{"formula": "CuFeInTi", "sg": "F-43m", "xc": "r²SCAN", "remark": "not the ground state; doubtful", "formation energy [eV atom⁻¹]": -0.08}
{"formula": "Cu3MgNi2", "sg": "P6/mmm", "xc": "HSE06", "average volume per atom [Å³/atom]": 13.4}
{"formula": "Ge5SiSn2", "sg": "Cm", "case": "+1% isotropic strain within the (001) plane", "xc": "PET-MAD-S 1.6 (machine-learned potential)", "frequency of the lowest Γ-point optical mode (negative values denote imaginary frequencies) [1/cm]": 52.36}
{"formula": "NbRh2", "sg": "Cmmm", "xc": "PET-OMat-S (machine-learned potential)", "compression modulus [GPa]": 231}
{"formula": "AlB2N3", "sg": "I-4m2", "case": "+1% isotropic strain within the (001) plane", "xc": "SOGGA", "calculated minimum direct band gap [eV]": 3.247}
{"formula": "CLu8Si5", "sg": "I-4", "xc": "r²SCAN+D3(BJ)", "average volume per atom [Å³/atom]": 20.8}
{"formula": "CaYIrRh3", "sg": "R3m", "case": "+2.4% shear strain between [0001] and [1-100]", "xc": "HSEsol", "calculated band gap [eV]": 0.00}
{"formula": "sodium yttrium oxide", "sg": "P63/mmc", "xc": "BLYP", "average volume per atom [Å³/atom]": 14.8, "measured": "NaYO2 (C2/c): volume 13.62 Å³/atom (diffraction)"}
{"formula": "AlBNP", "sg": "P3m1", "case": "+0.75% isotropic strain within the (0001) plane", "xc": "HSE12s", "calculated minimum direct band gap [eV]": 2.208}
{"formula": "Cd2Pb2S3Te", "sg": "Pm", "case": "+4.5% strain along [010], no Poisson relaxation", "xc": "r²SCAN", "remark": "without LO-TO splitting", "top zone-centre optical mode [1/cm]": 270}
{"formula": "Cd2HgMg3S6", "sg": "P3m1", "xc": "PET-OMat-S (machine-learned potential)", "C44 [GPa]": 16.83, "VRH Poisson's ratio": 0.350, "longitudinal sound velocity vl (polycrystalline) [km/s]": 4.467, "vt (polycrystal) [km/s]": 2.146, "Debye characteristic temperature from elastic data [K]": 246.5}
{"formula": "MoP4", "sg": "C2/m", "xc": "PBEsol+DMFT", "largest long-lived d-shell local moment in the paramagnetic state [μB]": 0.135, "maximum short-time (τ = 0) d-shell moment [μB]": 1.672, "quasiparticle mass enhancement factor m*/mb": 1.085}